First-principles data

With PET-OMAD-S (machine-learned potential), we obtain for ordered Ta0.5Nb0.5P (P-6m2) (remark: without LO-TO splitting) a highest-frequency Γ mode without LO–TO splitting of 376 1/cm. With PBE+D3(BJ), we obtain for WSSe (Pm) (-3.6% biaxial strain in the (001) plane, other dimensions held) (remark: without LO-TO splitting) a highest-frequency Γ mode without LO–TO splitting of 435 1/cm. When WSSe (Janus 2H-type monolayer, P3m1) is measured, the highest zone-centre phonon is 420 cm⁻¹ (monolayer, 298 K, Raman). Calculations on HgMn2SSe2 (Imm2) with MACE-MPA-0 (machine-learned potential) (remark: without LO-TO splitting) yield a highest-frequency Γ mode without LO–TO splitting of 257 1/cm. Calculations on YInGa2N4 (Cm) with PBE (remark: without LO-TO splitting) yield a highest-frequency Γ mode without LO–TO splitting of 591 1/cm. With PBEsol, we obtain for AgMgBO3 (C2/c) (on the lattice of NaMgBO3) (remark: without LO-TO splitting) a highest-frequency Γ mode without LO–TO splitting of 1231 1/cm. Calculations on AlSb (F-43m) (at 3 GPa) with LDA (remark: without LO-TO splitting) yield a highest-frequency Γ mode without LO–TO splitting of 340 1/cm. Experiment gives AlSb (F-43m) at ambient pressure a highest zone-centre phonon of 319 cm⁻¹ (infrared reststrahlen reflectivity). With PBE, we obtain for an isolated sheet of VS2 (remark: without LO-TO splitting) a highest-frequency Γ mode without LO–TO splitting of 424 1/cm. Calculations on ordered CdS0.5Se0.5 (R3m) (+1.5% biaxial strain in the (0001) plane) with SevenNet-0+D3(BJ) (machine-learned potential) (remark: without LO-TO splitting) yield a highest-frequency Γ mode without LO–TO splitting of 247 1/cm. With PBEsol, we obtain for LaAlO3 (P3m1) (remark: without LO-TO splitting) a highest-frequency Γ mode without LO–TO splitting of 710 1/cm. Calculations on an isolated sheet of ordered InSe0.5S0.5 (+1% biaxial strain in its plane) with PBE (remark: without LO-TO splitting) yield a highest-frequency Γ mode without LO–TO splitting of 256 1/cm. Calculations on alpha-Al2S3 (P61) (+2% biaxial strain in the (0001) plane) with PBE (remark: without LO-TO splitting) yield a highest-frequency Γ mode without LO–TO splitting of 477 1/cm. Calculations on inverse Heusler Mn2CoAl (F-43m) (+2.4% biaxial strain in the (001) plane, other dimensions held) with MACE-MPA-0 (machine-learned potential) (remark: without LO-TO splitting) yield a highest-frequency Γ mode without LO–TO splitting of 256 1/cm. Calculations on In3P2As (I-4m2) with PBE (remark: without LO-TO splitting) yield a highest-frequency Γ mode without LO–TO splitting of 304 1/cm. Calculations on NbN (Fm-3m) with LDA (remark: without LO-TO splitting) yield a highest-frequency Γ mode without LO–TO splitting of 404 1/cm. Calculations on ordered Zr0.5Hf0.5N (P4/mmm) with optB88-vdW (remark: without LO-TO splitting) yield a highest-frequency Γ mode without LO–TO splitting of 499 1/cm. With PET-MAD-S 1.6 (machine-learned potential), we obtain for YNi2Si2 (I4/mmm) (remark: without LO-TO splitting) a highest-frequency Γ mode without LO–TO splitting of 369 1/cm.